First-principles data

## InGa3Se4 [P3m1]
PET-MAD-S 1.6+D3(BJ) (machine-learned potential) results
elastic stiffness constant C44: 9.20 GPa
Poisson's ratio (Voigt–Reuss–Hill average): 0.257

## B2 LaMg
DFT (PBE) results
elastic stiffness constant C44: 36.51 GPa
Poisson's ratio (Voigt–Reuss–Hill average): 0.245
longitudinal sound velocity v_l (polycrystalline): 3.803 km s⁻¹
aggregate shear-wave velocity V_S: 2.211 km s⁻¹
θ_D from the mean sound velocity: 232.1 K

## TaNbC [P3m1]
MACE-MPA-0 (machine-learned potential) results
elastic stiffness constant C44: 80.07 GPa
Poisson's ratio (Voigt–Reuss–Hill average): 0.322
longitudinal sound velocity v_l (polycrystalline): 5.922 km s⁻¹
aggregate shear-wave velocity V_S: 3.036 km s⁻¹
θ_D from the mean sound velocity: 421.1 K

## CrHfN2 [P-3m1, trigonal]
MACE-MPA-0 (machine-learned potential) results
elastic stiffness constant C44: 55.68 GPa
Poisson's ratio (Voigt–Reuss–Hill average): 0.259
longitudinal sound velocity v_l (polycrystalline): 5.070 km s⁻¹
aggregate shear-wave velocity V_S: 2.890 km s⁻¹
θ_D from the mean sound velocity: 434.3 K

## GaCa2Li [Fm-3m, cubic]
DFT (PBEsol) results
elastic stiffness constant C44: 30.22 GPa
Poisson's ratio (Voigt–Reuss–Hill average): 0.203
longitudinal sound velocity v_l (polycrystalline): 4.885 km s⁻¹
aggregate shear-wave velocity V_S: 2.983 km s⁻¹
θ_D from the mean sound velocity: 333.1 K

## MgGeN2 [R-3m, rhombohedral]
PET-OMat-S+D3(BJ) (machine-learned potential) results
elastic stiffness constant C44: 128.3 GPa
Poisson's ratio (Voigt–Reuss–Hill average): 0.165
longitudinal sound velocity v_l (polycrystalline): 8.369 km s⁻¹
aggregate shear-wave velocity V_S: 5.301 km s⁻¹
θ_D from the mean sound velocity: 822.2 K

## Cu2CaGeSe4 [I-4, tetragonal]
MACE-MPA-0 (machine-learned potential) results
elastic stiffness constant C44: 11.38 GPa

## InGaN2 [P4/mmm, tetragonal]
DFT (PBE) results
elastic stiffness constant C44: 137.8 GPa
Poisson's ratio (Voigt–Reuss–Hill average): 0.251
longitudinal sound velocity v_l (polycrystalline): 6.391 km s⁻¹
aggregate shear-wave velocity V_S: 3.688 km s⁻¹
θ_D from the mean sound velocity: 538.2 K

## CuAu-type GaInAs2
MACE-MPA-0 (machine-learned potential) results
elastic stiffness constant C44: 36.39 GPa
Poisson's ratio (Voigt–Reuss–Hill average): 0.307
H_V (empirical estimate): 3.714 GPa
longitudinal sound velocity v_l (polycrystalline): 4.131 km s⁻¹
aggregate shear-wave velocity V_S: 2.178 km s⁻¹
θ_D from the mean sound velocity: 242.3 K

## GaIn3Se4 [P3m1, trigonal]
MACE-MPA-0+D3(BJ) (machine-learned potential) results
elastic stiffness constant C44: 8.86 GPa

## MgCo7O8 [P3m1]
SevenNet-0 (machine-learned potential) results
remark: not the ground state
elastic stiffness constant C44: 22.63 GPa
Poisson's ratio (Voigt–Reuss–Hill average): 0.390
longitudinal sound velocity v_l (polycrystalline): 5.297 km s⁻¹
aggregate shear-wave velocity V_S: 2.252 km s⁻¹
θ_D from the mean sound velocity: 328.9 K

## Ga5InAs6 [P3m1, trigonal]
DFT (PBEsol) results
elastic stiffness constant C44: 30.66 GPa
Poisson's ratio (Voigt–Reuss–Hill average): 0.257
H_V (empirical estimate): 5.635 GPa
longitudinal sound velocity v_l (polycrystalline): 4.613 km s⁻¹
aggregate shear-wave velocity V_S: 2.638 km s⁻¹
θ_D from the mean sound velocity: 304.4 K

## MoSiC2 [P63mc, hexagonal]
SevenNet-l3i5 (machine-learned potential) results
elastic stiffness constant C44: 29.43 GPa

## CrHfC2 [P4/mmm, tetragonal]
MACE-MPA-0 (machine-learned potential) results
remark: not the ground state
elastic stiffness constant C44: 136.8 GPa
Poisson's ratio (Voigt–Reuss–Hill average): 0.212
longitudinal sound velocity v_l (polycrystalline): 6.509 km s⁻¹
aggregate shear-wave velocity V_S: 3.936 km s⁻¹
θ_D from the mean sound velocity: 588.9 K

## CdZn4SSe4 [R3m]
PET-OMAD-S (machine-learned potential) results
elastic stiffness constant C44: 22.02 GPa
Poisson's ratio (Voigt–Reuss–Hill average): 0.320
longitudinal sound velocity v_l (polycrystalline): 4.252 km s⁻¹
aggregate shear-wave velocity V_S: 2.189 km s⁻¹
θ_D from the mean sound velocity: 257.4 K

## Zn2CuO3 [P3m1, trigonal]
MACE-MPA-0 (machine-learned potential) results
elastic stiffness constant C44: 22.40 GPa
Poisson's ratio (Voigt–Reuss–Hill average): 0.392
longitudinal sound velocity v_l (polycrystalline): 5.428 km s⁻¹
aggregate shear-wave velocity V_S: 2.287 km s⁻¹
θ_D from the mean sound velocity: 334.0 K

## SnSi2 [P3m1, trigonal]
DFT (PBEsol) results
elastic stiffness constant C44: 38.22 GPa
Poisson's ratio (Voigt–Reuss–Hill average): 0.248
H_V (empirical estimate): 6.260 GPa
longitudinal sound velocity v_l (polycrystalline): 5.602 km s⁻¹
aggregate shear-wave velocity V_S: 3.241 km s⁻¹
θ_D from the mean sound velocity: 368.6 K

## Zn8S5Se3 [P3m1, trigonal]
Stillinger-Weber (force field) results
elastic stiffness constant C44: 28.06 GPa
Poisson's ratio (Voigt–Reuss–Hill average): 0.339
longitudinal sound velocity v_l (polycrystalline): 5.225 km s⁻¹
aggregate shear-wave velocity V_S: 2.580 km s⁻¹
θ_D from the mean sound velocity: 312.7 K

## Ti2NbN3 [P-3m1]
SevenNet-0 (machine-learned potential) results
elastic stiffness constant C44: 163.7 GPa
Poisson's ratio (Voigt–Reuss–Hill average): 0.330
longitudinal sound velocity v_l (polycrystalline): 7.953 km s⁻¹
aggregate shear-wave velocity V_S: 4.009 km s⁻¹
θ_D from the mean sound velocity: 618.4 K

## MgSnN2 [P3m1]
PET-MAD-S 1.6 (machine-learned potential) results
elastic stiffness constant C44: 55.44 GPa
Poisson's ratio (Voigt–Reuss–Hill average): 0.282
longitudinal sound velocity v_l (polycrystalline): 6.466 km s⁻¹
aggregate shear-wave velocity V_S: 3.563 km s⁻¹
θ_D from the mean sound velocity: 489.4 K

## Sn6Cu2Ni3Co [P-3m1, trigonal]
MACE-MPA-0 (machine-learned potential) results
elastic stiffness constant C44: 53.47 GPa

## L12 FeNi3 [Pm-3m, cubic]
DFT (PBE) results
elastic stiffness constant C44: 132.9 GPa
largest atomic spin magnetic moment: 2.899 μ_B
Poisson's ratio (Voigt–Reuss–Hill average): 0.288
longitudinal sound velocity v_l (polycrystalline): 6.113 km s⁻¹
aggregate shear-wave velocity V_S: 3.336 km s⁻¹
θ_D from the mean sound velocity: 496.5 K
lab value: C44 = 124 GPa (298 K), ordered moment = 2.97 μB (Cu3Au type, for Fe, ordered, neutron diffraction); FeNi3 (phase not stated): Debye temperature = 400 K (calorimetric, approximate value, specific heat)

## CrZr2CN2 [P-3m1, trigonal]
PET-OMat-S (machine-learned potential) results
elastic stiffness constant C44: 159.3 GPa
Poisson's ratio (Voigt–Reuss–Hill average): 0.238
longitudinal sound velocity v_l (polycrystalline): 8.154 km s⁻¹
aggregate shear-wave velocity V_S: 4.784 km s⁻¹
θ_D from the mean sound velocity: 704.1 K

## wurtzite GaP [P63mc, hexagonal]
GFN1-xTB (tight binding) results
elastic stiffness constant C44: 31.51 GPa

## Ga2AuLi [Fm-3m, cubic], with the lattice vectors of LiIrGa2
DFT (r2SCAN) results
elastic stiffness constant C44: 69.95 GPa
Poisson's ratio (Voigt–Reuss–Hill average): 0.433

## Li2HfCoP2 [P-4m2]
PET-OMat-S (machine-learned potential) results
elastic stiffness constant C44: 23.76 GPa

## face-centered cubic Pd
DFT (PBEsol) results
elastic stiffness constant C44: 78.85 GPa
Poisson's ratio (Voigt–Reuss–Hill average): 0.381
longitudinal sound velocity v_l (polycrystalline): 4.811 km s⁻¹
aggregate shear-wave velocity V_S: 2.113 km s⁻¹
θ_D from the mean sound velocity: 290.7 K
lab value: C44 = 71.37 GPa (single crystal, 293 K, ultrasonic), Poisson's ratio = 0.39 (fcc), longitudinal speed of sound = 4.68 km/s (polycrystal), transverse speed of sound = 1900 m/s (fcc), Debye temperature = 274 K (compiled low-temperature limit)

## MnPt2Ni9 [P4/mmm]
PET-OMat-S (machine-learned potential) results
elastic stiffness constant C44: 117.4 GPa

## AlInPSb [R3m, rhombohedral], P = 3 GPa
MACE-MPA-0 (machine-learned potential) results
elastic stiffness constant C44: 22.18 GPa
Poisson's ratio (Voigt–Reuss–Hill average): 0.345
longitudinal sound velocity v_l (polycrystalline): 4.879 km s⁻¹
aggregate shear-wave velocity V_S: 2.372 km s⁻¹
θ_D from the mean sound velocity: 265.7 K

## Co2IrTi [P4/mmm, tetragonal]
MACE-MPA-0 (machine-learned potential) results
elastic stiffness constant C44: 143.0 GPa
Poisson's ratio (Voigt–Reuss–Hill average): 0.292
longitudinal sound velocity v_l (polycrystalline): 5.406 km s⁻¹
aggregate shear-wave velocity V_S: 2.929 km s⁻¹
θ_D from the mean sound velocity: 416.8 K

## Al4TeSe2S [R3m, rhombohedral]
PET-MAD-S 1.6+D3(BJ) (machine-learned potential) results
elastic stiffness constant C44: 8.48 GPa
Poisson's ratio (Voigt–Reuss–Hill average): 0.245

## Cu2Co [P-3m1, trigonal]
EAM (force field) results
elastic stiffness constant C44: 46.19 GPa
Poisson's ratio (Voigt–Reuss–Hill average): 0.316
longitudinal sound velocity v_l (polycrystalline): 4.838 km s⁻¹
aggregate shear-wave velocity V_S: 2.509 km s⁻¹
θ_D from the mean sound velocity: 369.4 K